Simulation summary

Calculations on the (001) facet of V5Pd2Au4 (I4/mmm) with DFT-r2SCAN yield a WF of 4.6 eV.

Calculations on Zn3BN3 (R3m) with DFT-r2SCAN yield a calculated band gap Eg of 1.3 eV.

Calculations on TiBe6 (I4/mmm) with DFT-r2SCAN yield a ρ of 2.63 g/cc, an energy relative to the most stable decomposition products of 121 meV/atom, an E_coh of 4.02 eV per atom and a DOS(EF) of 0.31 per eV per atom.

With DFT-r2SCAN, we obtain for the (102) facet of Co4NiIr5 (Amm2) a surface energy of 2.6 J/m².

Calculations on Sr5PtC2S2 (Cm) with DFT-r2SCAN yield a V/N of 29 Å³/atom.

With DFT-r2SCAN, we obtain for YGeO3 (P-1) a V/N of 14 Å³/atom.

Calculations on AgGaSn2Bi4 (R3m) with r²SCAN+rVV10 yield a V/N of 30 Å³/atom.

Calculations on Sc2VON2 (P3m1) with DFT-r2SCAN yield a ρ of 4.80 g/cc, an energy relative to the most stable decomposition products of 98 meV/atom and an E_coh of 6.46 eV per atom.

With r²SCAN+rVV10, we obtain for GaNbMoO7 (Cm) a ΔHf of -2.3 eV per atom.

Calculations on MnSi2B2O8 (P321) with r²SCAN+U yield a bulk modulus of 147 GPa.

Measurements on ZnIn2S4 (R3m) find a volume of 22.65 Å³/atom (diffraction). With DFT-r2SCAN, we obtain for ZnIn2S4 (I-4) a V/N of 24 Å³/atom.

With DFT-r2SCAN, we obtain for Hf5Ti2B2 (Pmmn) (remark: the magnetic order is undecided) a largest local moment of 0.16 μ_B, a saturation magnetic polarisation Js of 0.00 T, a modulus of the electron spin polarization P(EF) of 0.00 % and a ferromagnetic stabilization energy relative to the lowest competing magnetic order of -0.7 meV per magnetic atom.

Calculations on the (100) facet of BaClF5 (I4/mcm) with DFT-r2SCAN yield a surface energy of 0.1 J/m².

With DFT-r2SCAN, we obtain for the (001) facet of MnPt4Ag (P4/mmm) a WF of 4.2 eV.

Calculations on MgSiO2(CO3) (C2) with r²SCAN+rVV10 yield a ρ of 2.75 g/cc, an energy relative to the most stable decomposition products of 73 meV/atom and an E_coh of 6.06 eV per atom.

Calculations on Ga4SnO8 (P2/m) with r²SCAN+rVV10 yield a ρ of 5.92 g/cc and an E_coh of 4.98 eV per atom.